crystal & symmetry & case & method & remark & result & measured \\
\hline
NaSrGeNbO₆ & F-43m & on the lattice of NaSrSnNbO6 & HSE & - & theoretical minimum direct band gap 3.941 eV & - \\
Ti3S4Te2 & P3m1 & - & v2-sregTM & - & near-Fermi-level density of states (DOS, window half-width ≈ 0.2 eV) 0.380 states/eV per atom & - \\
IrCo₂AgAl₄ & R-3m & on the lattice of IrCo2NiAl4 & HISS & - & theoretical bandgap 0.00 eV & - \\
BaNi₂Si & P6₃/mmc & - & optB86b-vdW+SOC & - & near-Fermi-level density of states (DOS, window half-width ≈ 0.2 eV) 0.756 states/eV per atom & - \\
GaBr₂I & C2/m & at 2 GPa & rev-vdW-DF2 & - & theoretical minimum direct band gap 2.384 eV & - \\
W₂Fe₆SiGe₃ & I4mm & - & GGA-PBEsol & - & V/N 11.7 Å³/atom & - \\
C₁₀H₁₄FeN₄O₁₂ & P-1 & at 4 GPa & B1WC & - & net magnetization 0.10 μB/atom & - \\
C₄F₆ & R-3m & at 4.5 GPa & LDA & - & V/N 10.2 Å³/atom & - \\
Mg₃La₂LuN₃O₃ & C2/m & - & HISS & - & theoretical bandgap 2.48 eV & - \\
BeCo₂Si & P4/mmm & - & vdW-DF2 & - & V/N 10.1 Å³/atom & - \\
Y₄AuAl₃ & Pmm2 & - & PET-OMat-S (machine-learned potential) & - & V/N 24.6 Å³/atom & - \\
HgSc₄As₄Se & R3m & - & GGA-PBEsol & doubtful & CBM effective mass 2.33 m₀ & - \\
Hf₆MnAsP & P-6 & spins alternating (10-10) planes & r²SCAN & - & near-Fermi-level density of states (DOS, window half-width ≈ 0.4 eV) 0.605 states/eV per atom & - \\
Cr₂Ir & Fd-3m & -0.5% biaxial strain in the (001) plane & HSE & - & theoretical bandgap 0.00 eV & - \\
Ag5Cu2 & I4/mmm & - & MACE-MPA-0 (machine-learned potential) & - & min. optical phonon freq. at Γ (imag. as negative) 50.73 cm-1 & - \\
ScAgS₂ & P3m1 & - & MS-PBEl & - & theoretical minimum direct band gap 2.381 eV & - \\
CaYSe₂ & P6₃/mmc & - & r²SCAN & - & near-Fermi-level density of states (DOS, window half-width ≈ 0.2 eV) 0.384 states/eV per atom; G_Hill 37.66 GPa; Young's modulus (Voigt–Reuss–Hill average) 94.57 GPa; total-energy difference E − E_R-3m 54.86 meV atom⁻¹; Hill-averaged Poisson ratio 0.256; polycrystalline longitudinal sound velocity 4.914 km s⁻¹ & - \\
LaLuSbBi & R3m & - & r²SCAN & - & theoretical bandgap 0.00 eV & - \\
NiTa2F12 & P-1 & - & rVV10 & - & net magnetization 0.13 μB/atom & - \\
SrTa2O6 & P4/mmm & +2% biaxial strain in the (001) plane, other dimensions held & HSE & - & theoretical bandgap 3.46 eV & unstrained SrTa2O6 (Pnma): band gap 4.4 eV (powder, diffuse-reflection absorption spectroscopy) \\
BeCu₂SiS₄ & Ama2 & - & LDA & - & formation enthalpy -0.73 eV per atom & - \\
CuGaSi₂O₆ & R3 & at 20 GPa & HSE & - & cell parameter a 4.650 Å; lattice parameter c 13.18 Å; theoretical density 5.763 g/cc; mean distance to the closest neighbouring atom 1.769 Å; shortest Ga nearest-neighbour distance 1.893 Å; distance from Ga to its farthest first-shell neighbor 2.050 Å & - \\
In₂TeSe & P6₃mc & - & rev-vdW-DF2 & - & min. optical phonon freq. at Γ (imag. as negative) 14.98 cm-1 & - \\
tetradymite-type Bi₂Te₂Se & R-3m & +1.5% uniaxial strain along [1-100] & HSE06+D3 & - & cell parameter a 4.335 Å; lattice parameter c 30.43 Å; theoretical density 7.636 g/cc; mean distance to the closest neighbouring atom 3.042 Å; shortest Se nearest-neighbour distance 3.090 Å; distance from Se to its farthest first-shell neighbor 3.100 Å & unstrained Bi2Te2Se (kawazulite, R-3m): density 7.5 g/cm³; unstrained Bi2Te2Se (tetradymite type, R-3m): a = 4.298 Å \\
In₆WO₁₂ & R-3 & - & MACE-MPA-0 (machine-learned potential) & - & V/N 12.9 Å³/atom & volume 12.19 Å³/atom (diffraction) \\
Sr2Au2PAs & P-6m2 & -1.2% uniaxial strain along [11-20] & MACE-MPA-0 (machine-learned potential) & - & V/N 24.3 Å³/atom & - \\
Sr2Ga2Bi & Cmmm & - & MACE-MPA-0 (machine-learned potential) & - & V/N 30.1 Å³/atom & - \\
HfNi₂Al₅ & I4/mmm & -4.5% biaxial strain in the (001) plane & optB88-vdW & - & near-Fermi-level density of states (DOS, window half-width ≈ 0.2 eV) 0.271 states/eV per atom; strain energy E_s 46.84 meV atom⁻¹; average in-plane normal stress (+ tensile, − compressive) -12.49 GPa & - \\
Y₂Mn₃OsSi₄ & P-4m2 & - & PET-OMat-S (machine-learned potential) & - & single-crystal elastic constant C44 86.42 GPa; Hill-averaged Poisson ratio 0.266; polycrystalline longitudinal sound velocity 5.979 km s⁻¹; aggregate shear-wave velocity V_S 3.377 km s⁻¹; Debye characteristic temperature from elastic data 443.4 K & - \\
HfPtCuIn & F-43m & - & GGA-PBEsol & - & bulk modulus 167 GPa & - \\
LiHS & Pmc21 & - & GLLB-SC & - & theoretical minimum direct band gap 5.894 eV & - \\
CH₈N₄O₄S & P-1 & at 1 GPa & optB88-vdW & doubtful & CBM effective mass 5.39 m₀ & - \\